Computed values

SbOBr (space group P4/nmm), +4.5% biaxial strain in the (001) plane; vdW-DF-cx (remark: doubtful: it relaxed to a cell whose proportions differ from the given one's by over 8%); V/N: 20.3 Å³ per atom
ZrTi3Co2Ni2Ge4 (space group Pm, monoclinic), P = 1.5 GPa; SevenNet-l3i5 (machine-learned potential); V/N: 14.3 Å³ per atom
MoFeIr2 (space group P4/mmm, tetragonal), uniaxial strain ε = +2.4% along [001]; MACE-MPA-0 (machine-learned potential); V/N: 14.1 Å³ per atom
La4As2SbBi (space group P2/m), +2.4% uniaxial strain along [100]; r²SCAN; V/N: 33.1 Å³ per atom
PbSn2Se2Te (space group P3m1, trigonal); r²SCAN; V/N: 29.7 Å³ per atom
HfOSe (space group P4/nmm, tetragonal); MACE-MPA-0 (machine-learned potential); V/N: 14.6 Å³ per atom
Ti4WCu3 (space group P4/mmm, tetragonal), (100) biaxial strain, ε = -4.5%; CHGNet 0.3.0 (machine-learned potential); V/N: 14.7 Å³ per atom
GaAl4As4Sb (space group Imm2, orthorhombic), (001) biaxial strain, ε = -1.5%; MACE-MPA-0 (machine-learned potential); V/N: 24.2 Å³ per atom
Zr3Sc3Rh4In6 (space group Amm2); PBEsol; V/N: 19.4 Å³ per atom
InAl3As2P2 (space group P3m1, trigonal), uniaxial strain ε = -1.5% along [11-20]; OFR2; V/N: 22.6 Å³ per atom
Fe5Pt3 (space group I-4m2), at 3 GPa; MEAM (force field); V/N: 12.8 Å³ per atom
WCoRu3 (space group Cm, monoclinic), uniaxial strain ε = -0.5% along [001]; PBEsol; V/N: 13.2 Å³ per atom
Mn2Pt3 (space group I4/mmm, tetragonal); MACE-MPA-0 (machine-learned potential) (remark: not the ground state); V/N: 15.1 Å³ per atom
C8H5ClN4 (space group P-1, triclinic), P = 4.5 GPa; r2SCAN+D3(BJ); V/N: 8.9 Å³ per atom [experimental value: C8H5ClN4 (P-1) at ambient pressure: volume 11.48 Å³/atom (187 K, diffraction)]
PdIn2SnO6 (space group R3, rhombohedral); HSE06; V/N: 12.5 Å³ per atom
Fe3Pd4Si (space group I4/mmm, tetragonal); PBEsol (remark: not the ground state); V/N: 13.2 Å³ per atom
SrPbOSe2 (space group Pnma, orthorhombic); MACE-MPA-0 (machine-learned potential); V/N: 25.6 Å³ per atom
Bi2RuFeO6 (space group P4/mmm); MACE-MPA-0 (machine-learned potential); V/N: 12.5 Å³ per atom
C6Cl4BrNO (space group P2_1, monoclinic); r2SCAN+D3(BJ); V/N: 17.6 Å³ per atom
Sr2Pd3ZnGe4 (space group P-4m2, tetragonal), uniaxial strain ε = -0.5% along [001]; PBEsol; V/N: 19.4 Å³ per atom
TaPt3 (space group I4/mmm, tetragonal); PBEsol; V/N: 15.4 Å³ per atom [experimental value: TaPt3 (Pmmn): volume 15.39 Å³/atom (diffraction)]
CrTi3C2N2 (space group P3m1, trigonal); r²SCAN; V/N: 9.7 Å³ per atom
ZrNi2Cd3 (space group P6/mmm, hexagonal); r²SCAN; V/N: 17.8 Å³ per atom
Sc2FeCo3 (space group R-3m), +0.8% biaxial strain in the (0001) plane; PBEsol; V/N: 13.2 Å³ per atom